Computed values

At the r2SCAN+D3(BJ) level, Nb5S2 in P-1 shows a density of states within about 0.4 eV of the Fermi energy of 0.656 states/eV per atom.
At the DFT-HSE06 level, a neutral vacant indium site (VIn) (site 1 of 3) in In5AlSb6 in P-4m2 (pure-element reservoirs, 24-atom supercell) (remark: doubtful: it includes the strain energy of another functional's geometry) shows a defect formation enthalpy ΔH_f of 3.33 eV.
According to DFT-HSE06, chlorine on the sulfur site (ClS) (2-fold site) in KAsS3 in P1 (1/18 substitution) has a lattice parameter along the a axis of 4.631 Å, a b-axis length of 8.112 Å, a cell length c of 7.941 Å, an avg. dopant–NN distance of 2.287 Å and a change in average atomic volume of 3.917 %.
According to AM05, Na substituting for Nb in LiNbO2 in P63/mmc (1 in 8) (remark: doubtful: the moment doesn't fit the electron count, so bands are partly filled on this k-mesh) has a net magnetic moment of the simulation cell (spin only) of 0.750 Bohr magnetons and a largest on-site spin moment of 0.184 Bohr magnetons.
According to DFT-HSE06, Si substituting for Sb in Y2Sb in I4/mmm (1 in 10) has a substitution energy E_sub of 1.03 eV.
According to PBEsol+DMFT, Sc3NiZn2(110) surface in P4/mmm (4.6 Å slab) has a maximum long-time d-shell magnetic moment in the paramagnetic phase of 0.045 Bohr magnetons, a maximum equal-time d-shell moment of 1.018 Bohr magnetons and a mass enhancement m*/m of 1.014.
At the DFT-HSE06 level, palladium on the tantalum site (PdTa) in Ba2LaTaO6 in R-3 (1/4 substitution) (remark: doubtful: it includes the strain energy of another functional's geometry) shows a substitution energy E_sub of 11.47 eV.
At the DFT-r2SCAN level, MnCo3Ga2 in P-3m1 shows a density of states within about 0.4 eV of the Fermi energy of 0.644 states/eV per atom, a spin polarization near the Fermi level of 13.86 % and a largest on-site spin moment of 3.235 Bohr magnetons.
According to DFT (LDA), germanium on the gallium site (GeGa) in Zr6CuGa2 in P31m (1/12 substitution) has a density of states within about 0.4 eV of the Fermi energy of 1.158 states/eV per atom.
At the vdW-DF-cx level, antimony on the tellurium site (SbTe) (site 2 of 4) in HgZn5Te6 in R3 (1/12 substitution) shows a calculated E_LUMO − E_HOMO of 0.000 eV.
At the DFT-PBEsol level, the (001) surface of ScPd4As2 in P42/mnm (6.0 Å film) shows an E_vac − E_F of 4.47 eV.
According to DFT-r2SCAN, rhenium on the iron site (ReFe) in L12 Fe3Pt in Pm-3m (1/24 substitution) (remark: doubtful) has a density of states within about 0.4 eV of the Fermi energy of 0.820 states/eV per atom, a spin polarization near the Fermi level of -62.53 %, a net magnetic moment of the simulation cell (spin only) of 67.14 Bohr magnetons and a largest on-site spin moment of 3.014 Bohr magnetons.
At the DFT-HSE06 level, Ni2SnSb in P-6m2 shows a density of states within about 0.2 eV of the Fermi energy of 0.372 states/eV per atom and an average electron speed at the Fermi level of 8.747 10⁵ m/s.
According to DFT (LDA), zinc-blende LiCl has an E_form of -1.99 eV atom⁻¹. Experimentally, LiCl (Fm-3m) has a formation enthalpy of -408.5 kJ/mol (compiled standard enthalpy).
At the MACE-MPA-0 (machine-learned potential) level, LaYAu4 in P4/mmm (remark: without LO-TO splitting) shows an ω_max(Γ) of 146 1/cm.
At the optB86b-vdW level, Fe6ZrGe4 in R-3m (remark: not the ground state) shows a density of states within about 0.4 eV of the Fermi energy of 1.004 states/eV per atom, a spin polarization near the Fermi level of -25.36 % and a largest on-site spin moment of 2.162 Bohr magnetons.